Simulation summary

- U2Ti (P6/mmm): GGA-PBEsol V/N 17.5 Å³/atom
- Ba2NiFe2O6 (Cmce): PBE+U V/N 15.4 Å³/atom
- Hf6NO (R-3): HSE V/N 17.4 Å³/atom
- Sn3Ge12Si (R3m), (0001) plane strained biaxially by +0.8%: HSE V/N 25.3 Å³/atom
- ScZr2Cu3Al3 (Amm2): HISS+SOC V/N 16.6 Å³/atom
- CsMg3ZnPAs2 (Pmm2): MACE-MPA-0+D3(BJ) (machine-learned potential) V/N 24.0 Å³/atom
- ZrIr2Si (Cmcm), (010) plane strained biaxially by -0.75%: GGA-PBEsol V/N 15.2 Å³/atom
- SrVAlS4 (P4/nbm): r²SCAN+D3(BJ)-ATM V/N 23.7 Å³/atom
- TiC (P63/mmc), at 2 GPa: BLYP V/N 11.0 Å³/atom; vs observed: TiC (Fm-3m) at ambient pressure: volume 10.13 Å³/atom (diffraction)
- Cd2Sn2AsSb3 (C2): r²SCAN V/N 33.3 Å³/atom
- CoZn6Pd (P4/mmm), at 20 GPa: GGA-PBEsol V/N 11.7 Å³/atom
- Ba3SrNi4O8 (Imm2), uniaxial [001] strain of -0.5%: PET-OMat-S (machine-learned potential) V/N 15.9 Å³/atom